IrKS2 (space group R-3m, rhombohedral) by r2SCAN => cell volume per atom 20 Å3/atom
Pd4SiSr (space group Pnma, orthorhombic) by r2SCAN => cell volume per atom 18 Å3/atom
Ni2Ga2Si (space group P-3m1) by r2SCAN => cell volume per atom 13 Å3/atom
As2HoMgNi2 (space group P-3m1, trigonal) by r2SCAN => cell volume per atom 16 Å3/atom
BrF4NO (space group I4cm, tetragonal) by r2SCAN+rVV10 => cell volume per atom 14 Å3/atom
ReRh2Pt2 (space group C2/m) by r2SCAN => cell volume per atom 14 Å3/atom
MoNb2O8 (space group P1, triclinic) by HSE06 => cell volume per atom 14 Å3/atom
distorted 1T-NbTe2 by rev-vdW-DF2 => cell volume per atom 26 Å3/atom; vs lab value: volume = 26.20 Å³/atom (diffraction)
Th6Mn23-type Fe23Zr6 (space group Fm-3m, cubic) by r2SCAN => cell volume per atom 14 Å3/atom; vs lab value: volume = 13.77 Å³/atom (diffraction)
As2CrNi (space group P-3m1, trigonal) by r2SCAN => cell volume per atom 15 Å3/atom
Cs4F12Hg3K (space group Im-3m, cubic) by r2SCAN => cell volume per atom 20 Å3/atom
Bi4Mn3O12Sc (space group C2, monoclinic) by HSE06 => cell volume per atom 13 Å3/atom
MnCo7 (space group Im-3m) by r2SCAN => cell volume per atom 11 Å3/atom
BaMgO6SrW (space group P4/nmm, tetragonal) by r2SCAN => cell volume per atom 13 Å3/atom
Mg2O3Zn (space group P-3m1, trigonal) by r2SCAN => cell volume per atom 9 Å3/atom
Li2NbO3 (space group Immm) by r2SCAN => cell volume per atom 9 Å3/atom